DFT results

[r²SCAN+rVV10] B4 magnesium selenide: calculated Eg^dir = 3.329 eV; vs measured: MgSe (zinc blende, F-43m): band gap = 4.05 eV (300 K)
[TPSSh] ordered In0.5Al0.25Ga0.25P0.5Sb0.5 (Cm), under biaxial strain of -2.4% in the (010) plane: calculated Eg^dir = 1.245 eV
[GFN1-xTB (tight binding)] germanium (P43212), (001) in-plane biaxial strain of +3%, no out-of-plane cell relaxation: calculated Eg^dir = 0.340 eV
[HSE06] B4P2AsSb (P3m1): calculated Eg^dir = 2.106 eV, harmonic average of the effective mass of holes over crystal directions = 0.314 m₀
[evGW0@r²SCAN] RbRhSe2 (R-3m): calculated Eg^dir = 1.765 eV
[AM05] ordered Cs1.5K0.5LiP (Pm), strained +1.12% in shear between [001] and [010]: calculated Eg^dir = 1.008 eV
[HSE06+D3(BJ)] 3R-tungsten disulphide (R3m), under 1.5 GPa: calculated Eg^dir = 2.569 eV; vs measured: WS2 (3R, R3m) at ambient pressure: smallest direct gap = 2.06 eV (77 K, A exciton transition energy, exciton binding not added)
[optB88-vdW] LiNbO3-type lithium metatantalate, [0001] axis strained uniaxially by +1.5%: calculated Eg^dir = 3.964 eV; vs measured: unstrained LiTaO3 (R3c): smallest direct gap = 4.9 eV (298 K)
[DD-PBE0] ordered Al0.5Ga0.5Te (Cm): calculated Eg^dir = 2.000 eV
[sX-LDA] orthorhombic germanium monoselenide, [010] axis strained uniaxially by -1%: calculated Eg^dir = 1.066 eV; vs measured: unstrained GeSe (Pnma): smallest direct gap = 1.15 eV (single crystal, room-temperature absorption)
[HISS+SOC] Rb2Ca2SbBi (P4mm): calculated Eg^dir = 1.577 eV, GH = 9.88 GPa, isotropic Young's modulus in the Voigt–Reuss–Hill (VRH) scheme = 25.08 GPa, C11 = 38.54 GPa, C12 = 3.73 GPa, C13 = 12.42 GPa
[LDA] ordered Mg0.25Hg0.375Zn0.375Se (P3m1), constrained to the Mg2Hg3Zn3S8 lattice (remark: doubtful: the gap is so narrow that the bands may be crossed or inverted): calculated Eg^dir = 0.030 eV
[mTASK] Ca2MgPAs (Cmc21), under biaxial strain of +2.4% in the (010) plane: calculated Eg^dir = 2.835 eV
[r²SCAN+SOC] FrRb2I2Br (Cm): calculated Eg^dir = 3.932 eV
[r²SCAN+D3(BJ)-ATM] lithium cadmium borate (P-1): calculated Eg^dir = 3.142 eV
[PBEsol+D3(BJ)] Cu2B2S3Se (C2), +2% biaxial strain in the (001) plane, other dimensions held: calculated Eg^dir = 1.719 eV
[optB88-vdW] ordered Mg0.2Zn0.8O (I4/mmm), under biaxial strain of +0.75% in the (100) plane: calculated Eg^dir = 2.435 eV; vs measured: Mg0.2Zn0.8O (alloy, Fm-3m): smallest direct gap = 4.73 eV (film, abstract says band gap)
[evGW@r²SCAN] carborundum (P42/mnm), [100] axis strained uniaxially by -1%: calculated Eg^dir = 4.082 eV; vs measured: unstrained SiC (3C, F-43m): smallest direct gap = 6.0 eV (298 K)
[CAM-B3LYP] Na2PdS2 (Immm): calculated Eg^dir = 5.220 eV
[HSE06] gallium orthoarsenate (F-43m): calculated Eg^dir = 4.994 eV
[WC] Y3AlAs4 (R3m): calculated Eg^dir = 1.377 eV
[DD-r²SCANH] rock-salt strontium sulphide (Fm-3m), [111] axis strained uniaxially by +1.6%: calculated Eg^dir = 4.665 eV; vs measured: unstrained SrS (NaCl type, Fm-3m): smallest direct gap = 4.83 eV (single crystal, 2 K, direct gap at X point)
[HSE06] alpha-tin(II) selenide, [100] axis strained uniaxially by -0.8%: calculated Eg^dir = 1.313 eV; vs measured: unstrained SnSe (orthorhombic (GeS-type, Pnma)): smallest direct gap = 1.07 eV (single crystal, 20 K, photoreflectance)
[HSE06] Hf3Ge3N8 (R-3m), +1.5% biaxial strain in the (11-20) plane: calculated Eg^dir = 2.608 eV
[HSE06] LiO (C2/m), at 3 GPa: calculated Eg^dir = 5.253 eV; vs measured: LiO (P63/mmc) at ambient pressure: optical gap = 3.0 eV (powder, 295 K, UV/Vis diffuse reflectance)
[HSE06] ordered Mg0.125Cd0.875Te (P3m1): calculated Eg^dir = 1.752 eV
[GW (G₀W₀@HSE06)] CuAu-ordered copper aluminium diselenide: calculated Eg^dir = 2.355 eV; vs measured: CuAlSe2 (chalcopyrite, I-42d): band gap = 2.71 eV
[r2SCAN] K2CuIrH6 (P-3m1), +1% biaxial strain in the (0001) plane: calculated Eg^dir = 2.015 eV
[GW (G₀W₀@r²SCAN)] ZnHOF (R3m), R3m symmetry prior to optimization: calculated Eg^dir = 6.191 eV
[MN15-L] NaRbS (P42/mmc): calculated Eg^dir = 1.679 eV
[LMBJ] ScSbO4 (Cmmm), +1.6% uniaxial strain along [010], other dimensions held: calculated Eg^dir = 3.411 eV
[DSH] calcium dioxide (Pna21): calculated Eg^dir = 8.269 eV